ZrSe₂ (space group P3̄m1)
functional: mBJ
calculated direct band gap: 1.247 eV
lab value: smallest direct gap = 1.61 eV

Cs₆OBr₄ (space group R3̄c), +0.8% (0001) biaxial strain
functional: PET-OMAD-S (machine-learned potential)
mean atomic volume: 41.8 A^3/atom

SiGe (space group R3m), +0.5% biaxial strain in the (0001) plane
functional: PBE0
remark: doubtful: the k-points may have missed a band edge, or a crossing of bands
calculated VBM–CBM gap: 1.67 eV
lab value: Si0.5Ge0.5 (alloy, amorphous): optical gap = 1.45 eV (film, hydrogenated a-Si,Ge:H, about 50 at.% Ge, glow discharge, Tauc plot)

HfPtSe₄ (space group P2₁/m)
functional: rev-vdW-DF2
heat of formation: -0.83 eV/atom